First-principles data

At the DFT (r2SCAN) level, Gd$_{2}$NaTe$_{3}$ [No. 71] shows a formation energy of -1.55 eV/atom.
According to DFT (r2SCAN), Tl$_{6}$Hg [No. 148] has a formation energy of 0.01 eV/atom.
According to DFT (r2SCAN), ZnTe [F-43m] has a formation energy of -0.57 eV/atom. When it is measured, the formation enthalpy is -28.1 kcal/mol (298 K).
At the DFT (r2SCAN) level, Ba3Bi4O12 [Im-3m] shows a formation energy of -1.74 eV/atom.
At the r2SCAN+rVV10 level, Cu$_{3}$BiSe$_{4}$ [No. 121] shows a formation energy of -0.21 eV/atom.
At the DFT (r2SCAN) level, IrAs3O9 [C2/c] shows a formation energy of -1.05 eV/atom.
According to DFT (r2SCAN), VHfSi [No. 129] has a formation energy of -0.78 eV/atom.
According to r2SCAN+rVV10, CdHgTeSe [No. 24] has a formation energy of -0.40 eV/atom.
According to r2SCAN+rVV10, Sn$_{2}$NiSc$_{3}$ [No. 62] has a formation energy of -0.68 eV/atom.
According to DFT (r2SCAN), W$_{2}$AgTmO$_{8}$ [No. 82] has a formation energy of -2.46 eV/atom.
According to r2SCAN+rVV10, Cs$_{3}$O$_{4}$ [No. 43] has a formation energy of -1.13 eV/atom.
According to DFT (r2SCAN), InPdLi$_{2}$ [No. 216] has a formation energy of -0.52 eV/atom.
According to DFT (r2SCAN), ordered CdSe$_{0.2}$S$_{0.8}$ [No. 36] has a formation energy of -0.80 eV/atom.
At the DFT (r2SCAN) level, Mn$_{3}$V$_{3}$Si$_{2}$ [No. 155] shows a formation energy of -0.41 eV/atom.
At the r2SCAN+rVV10 level, ordered Ga$_{0.75}$Al$_{0.25}$Se [No. 186] shows a formation energy of -0.72 eV/atom.
According to rev-vdW-DF2, hexagonal Bi2Ge2Te5 [P-3m1] has a formation energy of -0.16 eV/atom. When it is measured, the formation enthalpy is -210 kJ/mol (powder, 298 K, EMF of concentration cells).
According to r2SCAN+rVV10, In$_{3}$AsSe$_{2}$S [No. 31] has a formation energy of -0.57 eV/atom.
At the DFT (r2SCAN) level, GaMgAgSe$_{3}$ [No. 8] shows a formation energy of -0.82 eV/atom.
According to r2SCAN+rVV10, TiBi$_{12}$O$_{20}$ [No. 197] has a formation energy of -1.55 eV/atom.
At the DFT (r2SCAN) level, Si$_{2}$Se [No. 64] shows a formation energy of -0.08 eV/atom.
At the DFT (r2SCAN) level, Ta$_{2}$Ba$_{2}$O$_{7}$ [No. 63] shows a formation energy of -3.29 eV/atom.
At the DFT (r2SCAN) level, Pt$_{2}$Sm$_{2}$O$_{7}$ [No. 227] shows a formation energy of -2.18 eV/atom.
At the DFT (LDA) level, In$_{5}$Rh$_{6}$Ta [No. 65] shows a formation energy of -0.47 eV/atom.
According to DFT (r2SCAN), Ti$_{2}$BaAs$_{2}$O [No. 123] has a formation energy of -1.82 eV/atom.
At the r2SCAN+rVV10 level, InBa [No. 63] shows a formation energy of -0.59 eV/atom.
According to DFT (r2SCAN), TlKO$_{2}$ [No. 194] has a formation energy of -1.18 eV/atom.
According to DFT (r2SCAN), NaRbO [No. 129] has a formation energy of -1.19 eV/atom.
At the DFT (r2SCAN) level, delafossite AlCuO$_{2}$ [No. 166] shows a formation energy of -2.29 eV/atom.
At the DFT (r2SCAN) level, CdCu$_{4}$Er [No. 216] shows a formation energy of -0.28 eV/atom.
At the DFT (r2SCAN) level, Pt$_{4}$Rh$_{5}$ [No. 139] shows a formation energy of -0.02 eV/atom.
At the r2SCAN+U level, RaCu(PO4)F [P212121] shows a formation energy of -2.63 eV/atom.
According to DFT (r2SCAN), MnCaTe$_{2}$ [No. 115] has a formation energy of -1.08 eV/atom.